With DFT-LDA, we obtain for Mg3ZnSi2 in Pn-3m a computed bandgap energy of 0.00 eV.

Calculations on pyrite-type Bi2Pt in Pa-3, cubic with HISS yield a computed bandgap energy of 0.00 eV. In the lab, Bi2Pt (Pa-3) shows a band gap of 0 eV (a metal, no gap).

With HSE12, we obtain for Ti4GaSiN2 in P-6m2 a computed bandgap energy of 0.00 eV.

With MS2, we obtain for NaLiTe in F-43m a computed bandgap energy of 3.12 eV.

With HSE06 hybrid DFT, we obtain for Zn2Rh3Sb in P-3m1, trigonal (uniaxial strain ε = +2% along [11-20]) a computed bandgap energy of 0.00 eV.

Calculations on InB4P3As2 in Imm2, orthorhombic with r²SCAN+D4 yield a computed bandgap energy of 0.24 eV.

Calculations on Sr2YAgSe4 in P2/m (at 4 GPa) with evGW0@r²SCAN yield a computed bandgap energy of 1.84 eV.

With HSE06 hybrid DFT, we obtain for Mg3ZnSe2Te2 in C2 a computed bandgap energy of 2.92 eV.

With GLLB-SC, we obtain for InGaP2 in P-4m2 (4 + 4 superlattice) a computed bandgap energy of 1.83 eV. In the lab, InGaP2 (phase not stated) shows a band gap of 1.8 eV.

With GLLB-SC, we obtain for RbAgF6 in R-3m (at 1.5 GPa) a computed bandgap energy of 3.20 eV.

Calculations on cubic perovskite CsHgF3 in Pm-3m (-3.6% biaxial strain in the (111) plane) with GW (G₀W₀@PBE) yield a computed bandgap energy of 2.42 eV.

Calculations on VSSe in P3m1, trigonal (using the HfSSe cell parameters) with HSE06+D3(BJ) yield a computed bandgap energy of 0.00 eV.

With HSE06 hybrid DFT, we obtain for Pt2TaScCa in I-4m2, tetragonal a computed bandgap energy of 0.00 eV.

Calculations on SnAg4Pt in C2/m, monoclinic with WC yield a computed bandgap energy of 0.00 eV.

With HSE06 hybrid DFT, we obtain for Ta2SrSi2C in P4/mmm, tetragonal (using the SrMo2Si2C cell parameters) a computed bandgap energy of 0.00 eV.

With DSH, we obtain for ZnMgO2 in Cmmm, orthorhombic (external pressure of 1.5 GPa) a computed bandgap energy of 5.31 eV. When ZnMgO2 (alloy, P63mc) is measured, the band gap is 4.5 eV (film).

With PBE0, we obtain for fluorite-type SrCl2 in Fm-3m a computed bandgap energy of 7.25 eV. Experimentally, it has a band gap of 7.5 eV (Cl K and L2).

Calculations on CdTe in C2, monoclinic with HSEsol yield a computed bandgap energy of 0.88 eV. Experimentally, CdTe (F-43m) has a band gap of 1.44 eV (298 K).

With PBE0, we obtain for Sr4GeSeI2 in P2/m, monoclinic a computed bandgap energy of 1.32 eV.

With r2SCAN meta-GGA, we obtain for InAl2NAs2 in P3m1 (-0.5% biaxial strain in the (0001) plane) a computed bandgap energy of 0.00 eV.

Calculations on scheelite-type WBaO4 in I41/a, tetragonal (+2.4% [110]/[001] shear strain) with DFT (PBEsol) yield a computed bandgap energy of 4.70 eV.

Calculations on RuAl in P213 with HSE06 hybrid DFT yield a computed bandgap energy of 0.00 eV. When RuAl (Pm-3m) is measured, the band gap is 0 eV (metallic, no gap).

With r²SCAN+D3(BJ), we obtain for HgCd2Mg2SeTe4 in Cm, monoclinic a computed bandgap energy of 1.21 eV.

Calculations on ZrSe3 in P21/m, monoclinic (-3% biaxial strain parallel to (001)) with HSE06+D3(BJ) yield a computed bandgap energy of 0.00 eV. As measured, ZrSe3 (P21/m) has an optical gap of 1.1 eV (for indirect transitions, at room temperature, from a Tauc plot of absorption, on a single crystal).